DFT results

Q: What does PET-MAD-S 1.6 (machine-learned potential) give for α-quartz SiO2 (-1.5% (0001) biaxial strain)?
A: The mean atomic volume is 12.3 Å^3/atom.
When unstrained SiO2 (P3221) is measured, the volume is 12.54 Å³/atom (diffraction).

Q: What does PET-MAD-S 1.6 (machine-learned potential) give for TiMoGe2 in P4mm?
A: The mean atomic volume is 15.5 Å^3/atom.